Computed values

formula	space group	case	functional	remark	result	lab value
VCoSi	Pnma	-	optPBE-vdW	-	D(E) averaged from about 0.4 eV below to about 0.4 eV above E$_{F}$ 0.746 states/eV per atom	-
LuAlC	P21/m	-	DFT (PBEsol)	-	Θ$_{D}$ (elastic) 455.4 K	-
Hg$_{4}$SeS$_{3}$	Pm	-	DFT-LDA	-	effective mass of electrons 0.42 m0	-
Hf$_{4}$Fe (1 0 0) surface	I4/m	3.8 Å thick layer	MGGAC	-	net spin moment 0.3 Bohr magnetons per atom	-
orthorhombic lanthanum titanium trioxide	Pnma	Se incorporated on the O sublattice (SeO) (4-fold site), 1/24 substitution	HSE06 hybrid DFT	doubtful: it includes the strain energy of another functional's geometry	energy of substitution 5.2 eV	-
LaScGa$_{6}$	P4/mmm	Sn incorporated on the Ga sublattice (SnGa) (next to 8 Ga and 4 La), 1/24 substitution	r2SCAN+SOC	-	D(E) averaged from about 0.4 eV below to about 0.4 eV above E$_{F}$ 0.406 states/eV per atom	-
Zr$_{3}$Fe$_{2}$Ir	P4/mmm	-	HSE06 hybrid DFT	-	D(E) averaged from about 0.2 eV below to about 0.2 eV above E$_{F}$ 0.473 states/eV per atom; spin polarization near the Fermi level -24.43 %; max. atomic spin moment m$_{s}$ 2.636 Bohr magnetons	-
CrCo5Ga4	P4/mmm	(101) surface, 8.3 Å film	PBEsol+DMFT	-	largest long-lived d-shell local moment in the paramagnetic state 2.302 Bohr magnetons; largest instantaneous d-electron local moment 2.947 Bohr magnetons	-
NiGaAlO4	Imma	Cd substituting for Ga, 1 in 4	DFT (PBEsol)	not the ground state	total magnetization of the cell 7 Bohr magnetons; max. atomic spin moment m$_{s}$ 1.444 Bohr magnetons	-
In$_{5}$Al$_{3}$As$_{8}$	Pm	neutral In-on-As antisite defect (InAs) (site 3 of 8), 32-atom host supercell	r2SCAN meta-GGA	-	calculated electronic gap between occupied and empty levels 0.000 eV	-
Ti4TaV3C4	R3m	-	HSEsol	-	D(E) averaged from about 0.4 eV below to about 0.4 eV above E$_{F}$ 0.507 states/eV per atom	-
K$_{2}$NaCoN$_{6}$O$_{12}$	Fm$\bar{3}$	neutral H at an interstitial site (H$_{i}$), 44-atom host supercell	DFT (PBEsol)	doubtful: the cell isn't fully relaxed	total magnetization of the cell 1 Bohr magnetons; max. atomic spin moment m$_{s}$ 0.219 Bohr magnetons	-
V$_{7}$Co	Im$\bar{3}$m	Mo incorporated on the vanadium sublattice (Mo$_{V}$) (next to 8 V), 1/28 substitution	optB88-vdW	-	D(E) averaged from about 0.4 eV below to about 0.4 eV above E$_{F}$ 1.292 states/eV per atom	-
BaCd (1 1 0) surface	Pm$\bar{3}$m	8.8 Å thick layer	TASK	-	D(E) averaged from about 0.2 eV below to about 0.2 eV above E$_{F}$ 0.851 states/eV per atom	-
Cu$_{5}$AgO$_{2}$	Cm	-	DFT (PBEsol)	-	Θ$_{D}$ (elastic) 259.4 K	-
Cs$_{2}$TaF$_{2}$Br$_{4}$	C2/m	-	DFT (PBEsol)	-	D(E) averaged from about 0.2 eV below to about 0.2 eV above E$_{F}$ 0.486 states/eV per atom; Voigt–Reuss–Hill shear modulus 5.08 GPa; Young's modulus E in the Hill approximation 12.86 GPa; Hill-averaged Poisson ratio 0.266; polycrystalline longitudinal elastic wave velocity v$_{l}$ 1.855 km s⁻¹; polycrystalline transverse sound velocity 1.048 km s⁻¹	-
double perovskite La2NiRuO6(010) slab	-	t_film = 5.6 Å	DFT (PBEsol)	-	net spin moment 0.2 Bohr magnetons per atom	-
K$_{3}$ZrTa$_{2}$O$_{9}$	P$\bar{3}$m1	neutral interstitial O (O$_{i}$), relative to the pure elements, supercell of 45 atoms	optB88-vdW	doubtful: it includes the strain energy of another functional's geometry	ΔE$_{f}$ 1.3 eV	-
Pt$_{2}$Pd$_{7}$	P$\bar{6}$2m	-	r2SCAN meta-GGA	-	D(E) averaged from about 0.4 eV below to about 0.4 eV above E$_{F}$ 1.681 states/eV per atom	-
CaTiN$_{2}$ (1 0 0) surface	Pmmn	3.6 Å thick layer	HSE06 hybrid DFT	-	calculated direct band gap 3.218 eV	-
Hf$_{5}$Zr$_{2}$C$_{7}$	I4/mmm	-	r2SCAN meta-GGA	-	unit-cell parameter a 3.297 Å; unit-cell parameter c 32.61 Å	-
cobaltite (cobalt arsenic sulfide)	-	-	PBEsol+U	-	volume per atom 14 Å³ per atom	volume 14.51 Å³/atom (diffraction)
Ta3C2	R-3m	Zr substituting for Ta (6-fold site), 1 in 21	HISS	-	D(E) averaged from about 0.4 eV below to about 0.4 eV above E$_{F}$ 0.236 states/eV per atom	-
VSiSb	P4/nmm	neutral N at an interstitial site (N$_{i}$), relative to the pure elements, supercell of 24 atoms	PET-MAD-S 1.6 (machine-learned potential)	-	ΔE$_{f}$ 1.5 eV	-